GdGeZn [No. 194] was studied in r2SCAN, where its principal component of the electric field gradient at the zinc site equals 2.37 ×10²¹ V/m², its EFG asymmetry parameter η at the Zn site equals 0.03, its abs(C$_Q$) for Zn equals 7.00 MHz, its highest NQR transition frequency for Zn equals 2.10 MHz, its principal component of the electric field gradient at the germanium site equals -3.01 ×10²¹ V/m² and its EFG asymmetry parameter η at the Ge site equals 0.03.

Mg2Ag5Ga5 [C2/m] was studied in r2SCAN, where its volume-normalized absorption cross section of a small nanosphere in water (400–700 nm) equals 10 μm²/μm³ and its volume-normalized absorption cross section of a small nanosphere in water (700–1350 nm) equals 2.0 μm²/μm³.

CaNiO$_4$Pd [No. 74] was studied in r2SCAN+U, where its hole mass along the a-axis equals 0.71 mₑ.

Within r2SCAN, GaHfZn$_2$Zr [No. 38] is found to have an abs(C$_Q$) for Zr of 30.3 MHz, a highest NQR transition frequency for Zr of 8.95 MHz, a principal component of the electric field gradient at the gallium site of 6.27 ×10²¹ V/m², an EFG asymmetry parameter η at the Ga site of 0.96, an abs(C$_Q$) for Ga of 25.9 MHz and a highest NQR transition frequency for Ga of 14.8 MHz.

Within r2SCAN, PdPt$_5$Ti$_2$ [No. 55] is found to have an ε$_1$ at 633 nm of 17 and an imaginary permittivity ε″ at 633 nm of 48.

Within r2SCAN, Gd₃Si₂S₈Br [C2/c] is found to have a K/μ of 3.01, a longitudinal speed of sound of 4.19 km s⁻¹, a transverse acoustic velocity of 2.01 km s⁻¹, a Debye velocity of 2.26 km s⁻¹, a Debye temperature T$_D$ of 239 K and a κ$_{min}$ of 0.57 W m-1 K-1.

Within r2SCAN+rVV10, BaBiSr [No. 129] is found to have a plasma frequency ω$_p$ of 0.24 eV, a Fermi velocity v$_F$ (rms) of 1.94 ×10⁵ m/s, a minimum plasma frequency of 0.16 eV and a ħω_p (max) of 0.27 eV.

Bi$_2$CaO$_6$Sc [No. 146] was studied in HSE06, where its largest magnitude of the magnetisation integrated over one O-centred atomic sphere equals 0.18 μ_B and its largest magnitude of the magnetisation integrated over one Bi-centred atomic sphere equals 0.12 μ_B.

Within r2SCAN, BaInIr [No. 12] is found to have a number of 5p electrons per indium atom in filled states of 2.4 and an In 5p-band center vs. E$_F$ (occupied states) of -1.99 eV.

Within r2SCAN, Au$_3$Pd$_4$Sb$_2$ [No. 12] is found to have an E$_f$ of -0.22 eV atom⁻¹.

Within r2SCAN, Mg3HfPd4 [I4/mmm] is found to have a resistivity–mean free path product along the worst axis of 10.3 ×10⁻¹⁶ Ω m².

CsS$_4$TiY [No. 11] was studied in r2SCAN+rVV10, where its calculated E$_{gap}$ equals 2.40 eV.

Within r2SCAN, BaCCl$_2$N$_2$Yb [No. 8] is found to have a Bader partial charge averaged over Ba sites of 1.59 e, a Bader partial charge averaged over Yb sites of 1.65 e, a Bader partial charge averaged over C sites of 1.70 e, a Bader partial charge averaged over N sites of -1.65 e and a Bader partial charge averaged over Cl sites of -0.82 e.

Within r2SCAN, Au$_6$BaGe$_4$ [No. 1] is found to have an E$_f$ of -0.18 eV atom⁻¹.

CaY2AgAu2Al3 [Amm2] was studied in r2SCAN, where its interband contribution to ε$_2$ at 3 eV equals 12 and its interband contribution to ε$_2$ at 5 eV equals 6.1.

Br$_5$PrSm [No. 11] was studied in r2SCAN+rVV10, where its valence-band separation E$_{v1}$ − E$_{v2}$ within the VBM spin channel equals 0.00 eV.

Within r2SCAN+rVV10, Na5PaTe5 [C2/m] is found to have a V/N of 34.3 Å³ per atom.

CuPd$_4$Sc [No. 65] was studied in r2SCAN, where its number of 3d electrons per scandium atom in filled states equals 1.7, its Sc 3d-band center vs. E$_F$ (occupied states) equals -2.95 eV, its number of 4d electrons per palladium atom in filled states equals 9.4, its Pd 4d-band center vs. E$_F$ (occupied states) equals -2.83 eV, its number of 3d electrons per copper atom in filled states equals 9.7 and its Cu 3d-band center vs. E$_F$ (occupied states) equals -2.68 eV.

InMg$_2$Pd$_3$ [No. 164] was studied in r2SCAN, where its reflectance at 450 nm equals 40 %, its reflectance at 550 nm equals 58 %, its reflectance at 633 nm equals 72 % and its reflectance at 650 nm equals 75 %.

Within r2SCAN, AuS$_6$Ti$_3$ [No. 148] is found to have a plasma frequency ω$_p$ of 2.14 eV, a Fermi velocity v$_F$ (rms) of 3.18 ×10⁵ m/s, a ρ$_0$ × λ of 35.4 ×10⁻¹⁶ Ω m², a minimum plasma frequency of 1.34 eV, a ħω_p (max) of 2.44 eV and a product of resistivity and electron mean free path along the most favourable axis of 27.7 ×10⁻¹⁶ Ω m².

Au$_6$In$_2$Y [No. 12] was studied in r2SCAN, where its ε$_1$ at 633 nm equals -16 and its imaginary permittivity ε″ at 633 nm equals 21.

Ag$_6$Zn$_7$ [No. 166] was studied in r2SCAN, where its calculated E$_{gap}$ equals 0.00 eV.

Within HSE06, OSnSrTe [No. 62] is found to have a calculated E$_{gap}$ of 1.55 eV.

Within HSE06, Br$_2$O$_5$Sb$_4$ [No. 14] is found to have a calculated minimum direct band gap of 3.73 eV, a calculated band gap with SOC of 3.12 eV and a calculated direct band gap with SOC of 3.61 eV. In the lab, it shows a band gap of 3.4 eV (powder, UV-vis absorption edge).

Within r2SCAN+rVV10, CdIn$_2$Se$_4$ (cadmium indium selenide) [No. 121] is found to have an effective mass of electrons of 0.15 mₑ. Experimentally, CdIn2Se4 (phase not stated) has an electron mass of 0.15 m_e.

Within r2SCAN, C$_3$Ge$_3$Ta$_4$V$_2$ [No. 15] is found to have a Ta 5d partial density of states at the Fermi level per eV per Ta atom of 0.38, a V 3d partial density of states at the Fermi level per eV per V atom of 0.93, a Ge 4s partial density of states at the Fermi level per eV per Ge atom of 0.027, a Ge 4p partial density of states at the Fermi level per eV per Ge atom of 0.21 and a C 2p partial density of states at the Fermi level per eV per C atom of 0.074.

Co$_9$Ta$_2$V [No. 123] was studied in r2SCAN, where its calculated band gap with SOC equals 0.00 eV.

In$_2$LiPaTe$_4$ [No. 10] was studied in r2SCAN+rVV10, where its calculated E$_{gap}$ equals 0.00 eV.

Within r2SCAN, Ga$_3$MgRh$_2$ [No. 65] is found to have a resistivity–mean free path product along the worst axis of 15.0 ×10⁻¹⁶ Ω m².

Within r2SCAN, Pd$_4$SiSn$_3$Sr$_2$ [No. 115] is found to have a principal component of the electric field gradient at the strontium site of 0.71 ×10²¹ V/m², an EFG asymmetry parameter η at the Sr site of 0.29, an abs(C$_Q$) for Sr of 5.21 MHz, a highest NQR transition frequency for Sr of 0.862 MHz, a principal component of the electric field gradient at the silicon site of -3.16 ×10²¹ V/m² and an EFG asymmetry parameter η at the Si site of 0.00.

CuPt$_3$Sc$_4$ [No. 166] was studied in r2SCAN, where its resistivity–mean free path product along the worst axis equals 12.7 ×10⁻¹⁶ Ω m².

Ca3Ni3PdO8 [R-3m] was studied in r2SCAN+U shifted to the HSE06 gap, where its RI (long-wavelength limit) equals 2.12, its ion-clamped dielectric constant equals 4.49, its n at 589 nm equals 2.20, its long-wavelength Δn equals 0.085, its optical birefringence at 589 nm equals 0.104 and its V$_d$ equals 18.